Computed values

## AgAu₂Sn in Pmm2
DFT (PBEsol) results
mean atomic volume: 18 Å3/atom

## LiRhAl₂ in Fm3̄m
DFT (PBE) results
mean atomic volume: 14 Å3/atom
experiment: volume 13.35 Å³/atom (diffraction)

## Cs₂NaCoF₆ in R3̄m, biaxial ε∥ = +0.5%, (0001) plane
DFT (PBEsol) results
mean atomic volume: 17 Å3/atom

## TaWO₄ in Cmmm, biaxial ε∥ = +2%, (001) plane
DFT (PBE) results
mean atomic volume: 12 Å3/atom

## C15 TiCo2 in Fd-3m
PET-OMat-S (machine-learned potential) results
mean atomic volume: 12 Å3/atom
experiment: volume 12.55 Å³/atom (diffraction)

## K₅AgS₃ in P6̄2m, biaxial ε∥ = +3%, (0001) plane
MACE-MPA-0 (machine-learned potential) results
mean atomic volume: 35 Å3/atom

## Li3Au5 in P3m1
PET-OMat-S (machine-learned potential) results
mean atomic volume: 17 Å3/atom

## NaMgBO₃ in C2/c
DFT (r2SCAN) results
mean atomic volume: 10 Å3/atom
experiment: volume 10.02 Å³/atom (295 K, diffraction)

## one-dimensional long-period superstructure PdCu₃ in P4/mmm, P = 4.5 GPa
MEAM (force field) results
mean atomic volume: 12 Å3/atom
experiment: PdCu3 (P4mm) at ambient pressure: volume 12.61 Å³/atom (diffraction)

## Sn2SSe3 in P3m1
PET-OMat-S+D3(BJ) (machine-learned potential) results
mean atomic volume: 25 Å3/atom

## NaSnVO₄ in Pmc2₁
PBE+U results
mean atomic volume: 12 Å3/atom

## fcc Ti
EAM (force field) results
mean atomic volume: 18 Å3/atom
experiment: Ti (P63/mmc): volume 17.66 Å³/atom (diffraction)

## rutile SnO₂, biaxial ε∥ = +1.5%, (110) plane
PET-MAD-S 1.6+D3(BJ) (machine-learned potential) results
mean atomic volume: 12 Å3/atom
experiment: unstrained SnO2 (P42/mnm): volume 11.91 Å³/atom (diffraction)

## GeSi7 in P-43m
DFT (PBE) results
mean atomic volume: 21 Å3/atom

## Ti₆GaBSb in P6̄, P = 4 GPa
DFT-LDA results
mean atomic volume: 15 Å3/atom

## Pt3NiGe2Si2 in Pm, +0.8% biaxial strain in the (010) plane
SevenNet-0 (machine-learned potential) results
mean atomic volume: 15 Å3/atom